Benchmark for Na2Ca2Ta3O10 (I4/mmm)

Volume
- measured: 12.73 Å³/atom (diffraction)
- calculated, r2SCAN: 13.03 Å³/atom
- calculated, r2SCAN+rVV10: 12.92 Å³/atom